Q: What does PBEsol give for GdSn3 [P4/mmm] (-0.5% uniaxial strain along [110])?
A: The average strain perpendicular to the loading direction is 0.165 %.

In the lab, unstrained AlAs (F-43m) shows a band gap of 2.16 eV (298 K).
Q: What does PBEsol give for zinc-blende AlAs [F-43m] (-1% biaxial strain in the (001) plane)?
A: The theoretical bandgap is 1.26 eV.

Task: estimate the r2SCAN result for Fe₈Co₃Pt₂Ni₃ [Amm2, No. 38].
Answer: electronic density of states near the Fermi level (within about 0.4 eV) 0.745 states/eV per atom, spin polarization around the Fermi energy -63.71 % and maximum local spin moment 2.973 μB

Task: estimate the r2SCAN result for IrRh₃Al₁₂ [Imm2, No. 44] (applied [100]–[001] shear of +3.6%).
Answer: electronic density of states near the Fermi level (within about 0.4 eV) 0.187 states/eV per atom, strain energy per atom 3.249 meV atom⁻¹ and tangential stress 1.849 GPa

When PbVO3 (P4mm) is measured, the volume is 13.53 Å³/atom (300 K, diffraction).
Q: What does PET-OMAD-S (machine-learned potential) give for PbVO₃ [P4/mmm, No. 123]?
A: The mean atomic volume is 11.4 Å³ per atom.

Q: What does r2SCAN give for Hf₅Al₂N₃ [R3̄m, No. 166] (uniaxially strained by -1% along [112̄0])?
A: The electronic density of states near the Fermi level (within about 0.2 eV) is 0.317 states/eV per atom, the strain energy per atom is 1.520 meV atom⁻¹ and the uniaxial stress (tension positive) is -3.240 GPa.

Task: estimate the PBEsol result for Cr₆InSi [Pm3̄, No. 200] (biaxially strained by -1% in the (001) plane).
Answer: electronic density of states near the Fermi level (within about 0.2 eV) 0.616 states/eV per atom, strain energy per atom 3.638 meV atom⁻¹ and average in-plane stress (tensile positive) -4.691 GPa

Task: estimate the HSE06 result for Ag₅Au₂ [I4/mmm, No. 139] (biaxially strained by +2% in the (100) plane).
Answer: strain energy per atom 8.061 meV atom⁻¹ and average in-plane stress (tensile positive) 3.532 GPa

Q: What does PBEsol+DMFT give for RuFe₃Ga₄ [P4/mmm, No. 123]?
A: The theoretical bandgap is 0.00 eV.

Task: estimate the WC result for MgRuNi₂C [P4/mmm, No. 123].
Answer: electronic density of states near the Fermi level (within about 0.2 eV) 0.297 states/eV per atom

Task: estimate the PBEsol result for MgCd₃S₂Se₂ [Fmm2, No. 42].
Answer: formation energy per atom -0.76 eV atom⁻¹

Q: What does PBEsol give for MnPt₄Cd₃ [Pmmm, No. 47] (in the MnPt₄Zn₃ lattice)?
A: The electronic density of states near the Fermi level (within about 0.2 eV) is 0.260 states/eV per atom, the spin polarization around the Fermi energy is -7.96 % and the maximum local spin moment is 3.746 μB.